Computed values

compound & symmetry & system & method & computed direct gap E$_g$,dir [eV] & expt. \\
\hline
tetragonal Sr$_2$TiSnO$_6$ & P4/mmm & keeping the Ba$_2$TiSnO$_6$ lattice & r2SCANh & 3.484 & - \\
GaPO4 & I-4 & +3.6% uniaxial strain along [110] & DFT-LDA & 4.925 & unstrained GaPO4 (P3121): band gap = 7.1 eV \\
WMoSe$_3$Te & - & ultrathin sheet, uniaxially strained by -1.5% along a shortest lattice vector & HSE06@PBE & 1.882 & - \\
monoclinic Sn$_2$GeSi$_3$N$_8$ & Pm & +2.4% [001] uniaxial strain, lateral dimensions fixed & HSE06@PBE & 3.135 & - \\